PBE+U gives CsCoSn3O8 [Cm] an average volume per atom of 14.1 Å³/atom.
PET-OMat-S (machine-learned potential) gives CrZrHfN₃ [P3m1, #156] (uniaxial [11̄00] strain of +1.5%) an average volume per atom of 10.9 Å³/atom.
vdW-DF2 predicts that Al₄NiPt₃ [R3, #146] has an average volume per atom of 15.5 Å³/atom.
Stillinger-Weber (force field) gives ZnCdS₂ [P3m1, #156] an average volume per atom of 22.2 Å³/atom.
When unstrained AgTi (P4/mmm) is measured, the volume is 17.17 Å³/atom (diffraction). EAM (force field) predicts that B11 AgTi [P4/nmm, #129] (uniaxial [001] strain of +1.5%) has an average volume per atom of 17.7 Å³/atom.
GGA-PBEsol gives CuPtCo [P3m1, #156] ((0001)-plane biaxial strain: +0.8%) an average volume per atom of 12.8 Å³/atom.
GFN1-xTB (tight binding) gives 3C-GeC an average volume per atom of 12.4 Å³/atom.
GGA-PBEsol predicts that cubic perovskite MoBaO₃ [Pm3̄m, #221] ((110)-plane biaxial strain: +1%) has an average volume per atom of 13.0 Å³/atom.